{"compound": "HfTi3N4", "space_group": "R-3m", "system": "-1% uniaxial strain along [0001]", "method": "DFT (r2SCAN)", "volume [Å³/atom]": 10.0}
{"compound": "Fe2Co3Ag3", "space_group": "P4mm", "method": "DFT (PBEsol)", "volume [Å³/atom]": 13.1}
{"compound": "InGaPSb", "space_group": "Pmm2, No. 25", "system": "-2.4% isotropic strain within the (001) plane", "method": "DFT (PBE)", "volume [Å³/atom]": 27.3}
{"compound": "LaTiO₂S", "space_group": "P4/mmm, No. 123", "method": "SevenNet-0 (machine-learned potential)", "volume [Å³/atom]": 15.3}
{"compound": "SnO", "space_group": "P63mc", "method": "rev-vdW-DF2", "volume [Å³/atom]": 20.1, "lab value": "SnO (P4/nmm): volume = 17.48 Å³/atom (diffraction)"}
{"compound": "HfZr₂TiN₄", "space_group": "Pmm2, No. 25", "system": "uniaxial [100] strain of +0.75%", "method": "DFT (PBE)", "volume [Å³/atom]": 11.5}
{"compound": "Pd3HgCd3Sn", "space_group": "Pm", "system": "+1% biaxial strain in the (100) plane", "method": "SevenNet-l3i5 (machine-learned potential)", "volume [Å³/atom]": 19.3}
{"compound": "RbB3C5", "space_group": "Amm2", "method": "SevenNet-l3i5 (machine-learned potential)", "volume [Å³/atom]": 14.8}
{"compound": "B2 TaRu", "method": "DFT (PBE)", "volume [Å³/atom]": 16.0, "lab value": "volume = 16.19 Å³/atom (diffraction)"}
{"compound": "BiSbS₃", "space_group": "Cm, No. 8", "method": "PBE+D3(BJ)", "volume [Å³/atom]": 24.6}
{"compound": "CO2", "space_group": "P3221", "method": "PW91", "volume [Å³/atom]": 7.4, "lab value": "CO2 (Pa-3): volume = 14.82 Å³/atom (150 K, diffraction)"}
{"compound": "HfNbC₂", "space_group": "P6̄m2, No. 187", "method": "DFT (PBE)", "volume [Å³/atom]": 12.4}
{"compound": "ZrIn3", "space_group": "Pm-3m", "method": "DFT (PBEsol)", "volume [Å³/atom]": 21.8}
{"compound": "TiRu₂Al", "space_group": "P4/mmm, No. 123", "system": "uniaxial [001] strain of +3%", "method": "r2SCAN+D3(BJ)", "volume [Å³/atom]": 13.9}
{"compound": "HgGaSe2Br", "space_group": "P2/m", "method": "DFT (PBEsol)", "volume [Å³/atom]": 27.1}
{"compound": "rock-salt PbTe", "space_group": "Fm-3m", "method": "DFT (PBEsol)", "volume [Å³/atom]": 33.3, "lab value": "volume = 33.60 Å³/atom (diffraction)"}
{"compound": "Ga₂TeSe", "space_group": "P6̄m2, No. 187", "system": "uniaxial [112̄0] strain of -2.4%", "method": "PBE+D3(BJ)", "volume [Å³/atom]": 26.9}
{"compound": "Hf2ZrNbO8", "space_group": "Pmm2", "method": "SevenNet-0 (machine-learned potential)", "volume [Å³/atom]": 11.3}
{"compound": "SiTi", "space_group": "Fm3̄m, No. 225", "method": "DFT (PBE)", "volume [Å³/atom]": 16.5}
{"compound": "Au₂CuSn₃", "space_group": "C2/m, No. 12", "system": "uniaxial [010] strain of -1%", "method": "DFT (PBEsol)", "volume [Å³/atom]": 21.1}
{"compound": "HfZr₂N₃", "space_group": "P3̄m1, No. 164", "method": "DFT (PBE)", "volume [Å³/atom]": 12.0}
{"compound": "Hf₂Ta₃WC₆", "space_group": "C2, No. 5", "system": "uniaxial [100] strain of +2%", "method": "DFT (PBE)", "volume [Å³/atom]": 11.6}
{"compound": "HfSiSe", "space_group": "P4/nmm, No. 129", "system": "-1% isotropic strain within the (001) plane", "method": "PET-OMat-S (machine-learned potential)", "remark": "doubtful: it relaxed to a cell whose proportions differ from the given one's by over 8%", "volume [Å³/atom]": 18.9, "lab value": "unstrained HfSiSe (P4/nmm): volume = 18.27 Å³/atom (diffraction)"}
{"compound": "Ti₂Si₃C₅", "space_group": "P3m1, No. 156", "method": "DFT (r2SCAN)", "volume [Å³/atom]": 11.4}
{"compound": "Cd₃PBi", "space_group": "Pmm2, No. 25", "method": "DFT (PBEsol)", "volume [Å³/atom]": 27.2}
{"compound": "Ba₂ZrTiO₆", "space_group": "Amm2, No. 38", "system": "uniaxial [100] strain of -0.5%", "method": "DFT (PBE)", "volume [Å³/atom]": 14.5}
{"compound": "CoPd", "space_group": "P3m1, No. 156", "system": "uniaxial [11̄00] strain of -0.75%", "method": "MACE-MPA-0 (machine-learned potential)", "volume [Å³/atom]": 13.4}
{"compound": "chalcopyrite LiInTe₂", "method": "DFT (PBEsol)", "volume [Å³/atom]": 32.4}
{"compound": "InGa₂AlP₄", "space_group": "Cm, No. 8", "method": "SevenNet-0 (machine-learned potential)", "volume [Å³/atom]": 22.1}
{"compound": "ScAlP₂", "space_group": "P3m1, No. 156", "system": "P = 1 GPa", "method": "PET-OMat-S (machine-learned potential)", "volume [Å³/atom]": 23.2}
{"compound": "ZrMoO5", "space_group": "Pm", "system": "-1% biaxial strain in the (010) plane", "method": "DFT (PBEsol)", "volume [Å³/atom]": 13.3}
{"compound": "TiZrO₄", "space_group": "P4̄m2, No. 115", "method": "SevenNet-0 (machine-learned potential)", "volume [Å³/atom]": 10.9}